orthorhombic Al2BiPO8 (space group P222)
functional: PBE+D3(BJ)
remark: doubtful
hole mass (harmonic mean over directions): 4.375 m_e

ZnS (space group P63/mmc)
functional: PBE
volume: 16.7 Å³ per atom
expt.: ZnS (4-layer polytype, P63mc): volume = 19.81 Å³/atom (diffraction)

monoclinic SnGeSi4N8 (space group Pm)
functional: PBE
calculated smallest direct gap: 2.712 eV

monoclinic Co3Ni2Si10 (space group C2/m), -1% uniaxial strain along [100]
functional: PET-OMat-S (machine-learned potential)
volume: 12.9 Å³ per atom

monoclinic Zr6Au2Cu (space group C2/m)
functional: SevenNet-0 (machine-learned potential)
formation energy: -0.31 eV per atom

BiGa2AlN4 (space group Pm)
functional: PBE
volume: 13.4 Å³ per atom

SrPdGa3 (space group Cmcm)
functional: WC
calculated band gap: 0.00 eV

HSnPO3, 2D slab, +2.25% uniaxial strain in its plane, at right angles to a shortest lattice vector
functional: r2SCAN
hole mass (harmonic mean over directions): 1.958 m_e
energy relative to the unstrained cell: -0.068 meV/atom
uniaxial stress, positive in tension: 0.175 N/m

cubic Li3NbS4 (space group P-43m), +2.25% biaxial strain in the (001) plane
functional: PBEsol
density: 1.773 g/cm³
mean distance to the nearest neighbour: 2.369 Å
shortest distance from S to its first shell of neighbours: 2.267 Å
longest distance from S to its first shell of neighbours: 2.552 Å
strain normal to the (001) plane: -0.192 %
expt.: unstrained Li3NbS4 (rock salt): density = 2.92 g/cm³ (powder, mechanochemically prepared, may contain amorphous phase, gas pycnometry)

orthorhombic In2AlAsSb2 (space group Imm2), at 4.5 GPa
functional: r2SCAN
longest distance from Al to its first shell of neighbours: 2.603 Å
change in volume: -7.083 %

orthorhombic Nb2Si2CGe3 (space group Amm2)
functional: PBEsol
density: 5.316 g/cm³
mean distance to the nearest neighbour: 2.183 Å
lattice constant a: 3.635 Å
lattice constant b: 6.620 Å
lattice constant c: 12.25 Å
mean distance from the Nb site to its first shell of neighbours: 2.380 Å

orthorhombic MgPb2Se2Te (space group Imm2), -1.5% biaxial strain in the (010) plane
functional: MACE-MPA-0 (machine-learned potential)
volume: 28.4 Å³ per atom

rhombohedral Zr5Al2C3 (space group R-3m)
functional: PBEsol
lattice constant a: 3.301 Å
lattice constant c: 51.43 Å
density: 5.605 g/cm³
mean distance to the nearest neighbour: 2.423 Å
shortest distance from C to its first shell of neighbours: 2.240 Å
longest distance from C to its first shell of neighbours: 2.366 Å

rhombohedral Mn2Ni4CdSi (space group R-3m)
functional: SevenNet-l3i5 (machine-learned potential)
lowest optical phonon at the zone centre (negative if imaginary): 84.08 cm⁻¹

orthorhombic RbAuSe (space group Cmcm), +4.5% shear strain between [001] and [010]
functional: PET-OMAD-S (machine-learned potential)
energy relative to the unstrained cell: 2.462 meV/atom
shear stress: 0.556 GPa

monoclinic WTi3O8 (space group P2/m), +0.75% shear strain between [010] and [001]
functional: r2SCAN
remark: doubtful
density of states within about 0.4 eV of the Fermi level: 0.388 states/eV per atom

rhombohedral NaLiNb2O6 (space group R3), +1.5% biaxial strain in the (0001) plane
functional: PBE
volume: 12.0 Å³ per atom

orthorhombic Ca3In2As4 (space group Pnnm), +3% biaxial strain in the (010) plane, other dimensions held
functional: HSEsol
calculated smallest direct gap: 0.594 eV

monoclinic ordered CoGe0.5Si0.5 (space group P2_1), -2.4% biaxial strain in the (100) plane
functional: PET-OMAD-S (machine-learned potential)
energy relative to the unstrained cell: 14.53 meV/atom
mean in-plane stress, positive in tension: -8.951 GPa

InGa2As3 (space group P3m1)
functional: PBEsol
remark: without LO-TO splitting
highest zone-center phonon frequency: 253 cm⁻¹

trigonal KTlBr2 (space group P-3m1)
functional: LDA
calculated band gap: 2.86 eV

orthorhombic ordered Zr0.5Ti0.5O2 (space group Cmmm), +2.4% biaxial strain in the (001) plane
functional: LDA
volume: 11.7 Å³ per atom

tetragonal MnZn3 (space group P4/mmm), +1.5% biaxial strain in the (100) plane
functional: revPBE
net magnetic moment: 0.00 μB per atom

half-Heusler ZrCoBi, -0.75% uniaxial strain along [110]
functional: PBEsol
energy relative to the unstrained cell: 0.565 meV/atom
uniaxial stress, positive in tension: -1.230 GPa

Cs2AuInCl6 (space group Pmn21)
functional: MACE-MPA-0 (machine-learned potential)
lowest optical phonon at the zone centre (negative if imaginary): -66.21 cm⁻¹

PtCuAl (space group F-43m)
functional: PBEsol
formation energy: -0.25 eV per atom

TaMoS4 (space group C2/m), +3% uniaxial strain along [010]
functional: PBE+D3(BJ)
calculated band gap: 0.00 eV

delafossite PdCoO2 (space group R-3m)
functional: revPBE
remark: doubtful
density of states within about 0.2 eV of the Fermi level: 0.176 states/eV per atom

ZrVC2 (space group R-3m), -2.4% uniaxial strain along [11-20]
functional: LDA
density of states within about 0.2 eV of the Fermi level: 0.413 states/eV per atom
mean Fermi velocity: 4.220 10⁵ m/s
energy relative to the unstrained cell: 8.845 meV/atom
uniaxial stress, positive in tension: -11.40 GPa

monoclinic ordered Ga0.125Al0.875N (space group Cm)
functional: PBEsol
formation energy: -1.41 eV per atom

trigonal HfW2MoN4 (space group P3m1), +3% shear strain between [1-100] and [11-20]
functional: PBE
mean distance to the nearest neighbour: 2.193 Å
shortest distance from Hf to its first shell of neighbours: 2.258 Å
longest distance from Hf to its first shell of neighbours: 2.286 Å

hexagonal Pt6Ge2Si (space group P-62m), +1% uniaxial strain along [1-100]
functional: r2SCAN
density of states within about 0.2 eV of the Fermi level: 0.192 states/eV per atom